Simulation summary

[PET-OMat-S (machine-learned potential)] Nb4Zn3In6Si3 in Pmm2: atomic volume = 18.2 Å3/atom
[PET-OMat-S (machine-learned potential)] hexagonal BiBr3 in P6_3/m, no. 176 (remark: doubtful: it relaxed to a cell whose proportions differ from the given one's by over 8%): atomic volume = 44.5 Å3/atom; vs lab value: BiBr3 (C2/m): volume 36.37 Å³/atom (diffraction)
[GGA-PBE] monoclinic ordered Mg0.5Zn0.5Se in Cm, no. 8, -1.2% uniaxial deformation along [001]: atomic volume = 25.7 Å3/atom
[r²SCAN] Fe3Sn in Fm-3m: atomic volume = 13.7 Å3/atom; vs lab value: Fe3Sn (P63/mmc): volume 13.98 Å³/atom (diffraction)
[GGA-PBE] AuSn8Sb in C222, +0.75% biaxial strain in the (001) plane: atomic volume = 28.5 Å3/atom
[GGA-PBEsol] wurtzite GaN in P63mc, +2% biaxial strain in the (0001) plane: atomic volume = 11.7 Å3/atom; vs lab value: unstrained GaN (P63mc): volume 11.52 Å³/atom (diffraction)
[r²SCAN] rhombohedral KNbO3, P = 6 GPa: atomic volume = 12.5 Å3/atom; vs lab value: KNbO3 (P4mm) at ambient pressure: volume 12.98 Å³/atom (diffraction)
[GGA-PBE] 4H-ZnS, under biaxial strain of +2.4% in the (0001) plane: atomic volume = 20.9 Å3/atom; vs lab value: unstrained ZnS (4-layer polytype, P63mc): volume 19.81 Å³/atom (diffraction)